First-principles data

r²SCAN gives americium arsenate (AmAsO4) (I41/a, no. 88) (at 300 K) a cutoff frequency for 50% of the phonon heat transport in 100 nm grains of 66 cm⁻¹ and a cutoff frequency for 90% of the phonon heat transport in 100 nm grains of 271 cm⁻¹.
r²SCAN predicts that cubic cesium lead fluoride (Pm-3m, no. 221) has a volume of 23 A^3/atom. As measured, it has a volume of 21.77 Å³/atom (diffraction).
r²SCAN predicts that AlNOZn (Pca21, no. 29) (at 600 K) has a median speed of the phonons responsible for heat conduction along the easiest heat-flow direction of 2.7 km s⁻¹ and a median τ_ph (heat carriers, highest-κ direction) of 3.8 ps.
r2SCAN+U+rVV10 and HSE06 predicts that Cl9CsMn4 (I41/a, no. 88) has a maximum polar-mode LO frequency ω_LO of 290 cm⁻¹.
r2SCAN and HSE06 predicts that CoLaN3 (P-1, no. 2) has an ε(0) of 22.
r²SCAN gives gamma′-tetrairon nitride a phonon free energy at 50 K of 52 meV/atom, a phonon free energy at 100 K of 49 meV/atom, a phonon free energy at 200 K of 36 meV/atom, a phonon free energy at 298 K of 13 meV/atom, a phonon free energy at 600 K of -94 meV/atom and a phonon free energy at 1000 K of -294 meV/atom.
r2SCAN+rVV10 gives MoSeTe3W (P3m1, no. 156) (remark: without LO-TO splitting) a top zone-centre optical mode of 296 cm⁻¹.
r²SCAN predicts that barium tetragermanate-type BaO9Si4 (P321, no. 150) has a largest squared electromechanical coupling factor for thickness-shear vibration of 0.0 %, a maximum clamped-film piezoelectric constant e_31,f of 0.03 C m⁻² and a maximum piezoelectric energy-harvesting figure of merit (FOM) of 0 GPa.